Simulation summary

| compound | space group | case | functional | remark | bulk modulus K [GPa] | expt. |
|---|---|---|---|---|---|---|
| h-ScN | - | - | DFT (PBEsol) | - | 171 | ScN (Fm-3m): bulk modulus 221 GPa (powder, synchrotron XRD in a diamond anvil cell to 53.9 GPa) |
| WSTe | P63mc | - | PBE+D3(BJ) | - | 61 | - |
| SiC | P-6m2 | - | rev-vdW-DF2 | - | 94 | SiC (phase not stated): bulk modulus 213 GPa (ceramic) |
| ScGaAl2O6 | R3 | - | DFT (PBE) | - | 198 | - |
| TiSiO4 | I-4 | - | rigid-ion Morse (force field) | - | 109 | - |
| Tm4MgHgS8 | F-43m | - | MACE-MPA-0 (machine-learned potential) | - | 63 | - |
| MgZnGe2O6 | Pmc2_1 | - | rigid-ion Morse (force field) | - | 214 | - |
| NaLaZr2O6 | P4/mmm | - | MACE-MPA-0 (machine-learned potential) | - | 166 | - |
| FeRhAl2 | Fm-3m | - | r2SCAN meta-GGA | - | 204 | - |
| MgPbO2 | P4mm | - | vdW-DF-cx | doubtful: it relaxed to a cell whose proportions differ from the given one's by over 8% | 41 | - |
| KBiSn2O6 | Fm-3m | - | MACE-MPA-0 (machine-learned potential) | - | 163 | - |
| GaNO4 | I-4 | cell parameters taken from AlNO4 | DFT (PBEsol) | - | 57 | - |
| Cd2SeTe | P-4m2 | - | DFT (PBE) | - | 40 | - |
| HfTaC2 | P4/mmm | - | optB88-vdW | - | 283 | - |
| TaN | Fm-3m | cell parameters taken from ZrN | DFT (PBEsol) | - | 203 | TaN (P-6m2): bulk modulus 351 GPa (powder, in situ high-pressure X-ray diffraction) |
| TaVC2 | P4/mmm | - | MACE-MPA-0 (machine-learned potential) | - | 332 | - |
| Pt2NiAg2Cu7 | Pmmm | - | EAM (force field) | - | 107 | - |
| AgCdN | P-6m2 | - | DFT (PBEsol) | - | 93 | - |
| Pb3S2Se | I4/mmm | - | DFT (PBEsol) | - | 58 | - |
| Zr6CN5 | C2/m | - | PET-OMAD-S (machine-learned potential) | - | 234 | - |
| B2NP | P-6m2 | - | GFN1-xTB (tight binding) | doubtful: it relaxed to a cell whose proportions differ from the given one's by over 8% | 108 | - |
| Fe5Co6Pt2Ni | P4mm | - | EAM (force field) | - | 207 | - |
| fcc Ti | - | - | DFT (PBE) | - | 107 | Ti (hcp, P63/mmc): bulk modulus 110 GPa |
| TaSi2 | I4/mmm | - | PET-OMAD-S (machine-learned potential) | - | 173 | TaSi2 (P6422): bulk modulus 192.5 GPa (295 K, resonant ultrasound spectroscopy) |